Simulation summary

rhombohedral Mg₂Zn₂S₃Te (R3m), ε_biax = +0.75% in the (0001) plane | M05 | calculated band-gap energy 2.22 eV
alpha-rhombohedral B, ε_[11-20] = +1.5%, uniaxial | hybrid DFT (HSE06) | calculated band-gap energy 2.24 eV; vs experiment: unstrained B (phase not stated): band gap = 1.6 eV
tetragonal Cs₂Li₂SeTe (P4mm) | hybrid DFT (HSE06) | calculated band-gap energy 3.11 eV
hexagonal ordered Hf₀.₅Ti₀.₅B₂ (P6/mmm), 1/1 superlattice | HSEsol+SOC | calculated band-gap energy 0.00 eV
CsCl-type RhAl | HISS | calculated band-gap energy 0.00 eV
8H-SiC (P6₃mc), ε_[0001] = +3%, uniaxial | hybrid DFT (HSE06) | calculated band-gap energy 2.56 eV; vs experiment: unstrained SiC (8-layer polytype, P63mc): band gap = 2.8 eV (optical)
hexagonal SrAg₂Al₃ (P6/mmm) | PBEsol+D3(BJ) | calculated band-gap energy 0.00 eV
tetragonal B₃N₂P (I-4m2), at a pressure of 10 GPa | DD-RSH-CAM | calculated band-gap energy 2.25 eV
hexagonal Mg₂NCl (P6₃/mmc) | hybrid DFT (HSE06) | calculated band-gap energy 3.68 eV
orthorhombic Pb₇CdTe₈ (Pmmm) | DFT (r2SCAN) | calculated band-gap energy 0.69 eV
TiPtSi (F-43m), at 12 GPa | hybrid DFT (HSE06) | calculated band-gap energy 1.67 eV
trigonal ordered PbSi₀.₂₅Ge₀.₇₅ (P3m1) | DFT-LDA | calculated band-gap energy 0.00 eV